DFT results

With DFT (LDA), we obtain for Zr₂ScAuO₆ (Pmm2) (remark: doubtful: it includes the strain energy of another functional's geometry) a formation energy of -2.91 eV atom⁻¹.
Calculations on GeGa4Te7 (P-3m1) with rev-vdW-DF2 yield a formation energy of -0.16 eV atom⁻¹.
Calculations on Ba2LaTaO6 (R-3) with RPBE (remark: doubtful: it includes the strain energy of another functional's geometry) yield a formation energy of -2.93 eV atom⁻¹.
With MS2, we obtain for GeSSe (P3m1) (remark: doubtful: it includes the strain energy of another functional's geometry) a formation energy of -0.18 eV atom⁻¹.
Calculations on PtNiGeSi (Pm) with DFT-PBEsol yield a formation energy of -0.55 eV atom⁻¹.
Calculations on Ni₃Co₃Mg₂C₂ (P-4m2) with DFT-PBEsol (remark: doubtful: it includes the strain energy of another functional's geometry) yield a formation energy of -0.12 eV atom⁻¹.
Calculations on CsSrWNbO6 (F-43m) with DFT-PBE yield a formation energy of -2.37 eV atom⁻¹.
Calculations on SnGeSi2O8 (Cmm2) with revTPSS (remark: doubtful: it includes the strain energy of another functional's geometry) yield a formation energy of -2.14 eV atom⁻¹.
Calculations on Ge₂SnSiO₈ (Pmmm) with DFT-PBE (remark: doubtful: it includes the strain energy of another functional's geometry) yield a formation energy of -1.72 eV atom⁻¹.
Calculations on TiPb2C3 (P3m1) with DFT-PBEsol yield a formation energy of 1.28 eV atom⁻¹.
With PET-OMat-S (machine-learned potential), we obtain for RuZrSi₄ (Amm2) a formation energy of -0.40 eV atom⁻¹.
With PET-OMat-S (machine-learned potential), we obtain for Pd₄GeSi (P-6m2) a formation energy of -0.46 eV atom⁻¹.
Calculations on CaCu5-type Ni₅Y with DFT-PBEsol yield a formation energy of -0.33 eV atom⁻¹. Experimentally, it has a formation enthalpy of -204.6 kJ/mol (298 K, experimental value quoted from Pasturel et al.).
Calculations on TaHfC₂ (R-3m) with DFT-PBEsol yield a formation energy of -0.88 eV atom⁻¹.
Calculations on Mo₂Nb₃CN₄ (Amm2) with WC yield a formation energy of -1.13 eV atom⁻¹.
With DFT-PBE, we obtain for rutile NbO2 (P42/mnm) a formation energy of -2.55 eV atom⁻¹. In experiments on NbO2 (P42/mnm), the formation enthalpy is -797 kJ/mol, or -2.75 eV/atom (rutile type).
Calculations on Au₄C₂N₃F₃ (P-62m) with PBE+D3(BJ) yield a formation energy of 0.55 eV atom⁻¹.
Calculations on Ga₃InO₆ (R-3) (R-3 order with 12% unlike pairs) with PBE+D3 (remark: doubtful: it includes the strain energy of another functional's geometry) yield a formation energy of -1.80 eV atom⁻¹.
Calculations on Heusler AlRu₂Nb with optB88-vdW yield a formation energy of -0.65 eV atom⁻¹.
With SevenNet-0 (machine-learned potential), we obtain for SnZrSr₂O₆ (Fm-3m) a formation energy of -2.75 eV atom⁻¹.
Calculations on In₃ScBi₂N₆ (C2) with DFT (LDA) (remark: doubtful: it includes the strain energy of another functional's geometry) yield a formation energy of -0.12 eV atom⁻¹.
With DFT-PBE, we obtain for TaYN₂F₂ (P-4m2) a formation energy of -2.17 eV atom⁻¹.
With DFT-PBE, we obtain for Co₄CdMgO₆ (Cm) (remark: not the ground state) a formation energy of -1.03 eV atom⁻¹.
With PET-OMat-S (machine-learned potential), we obtain for FeNiKAs₂ (I-4m2) a formation energy of -0.37 eV atom⁻¹.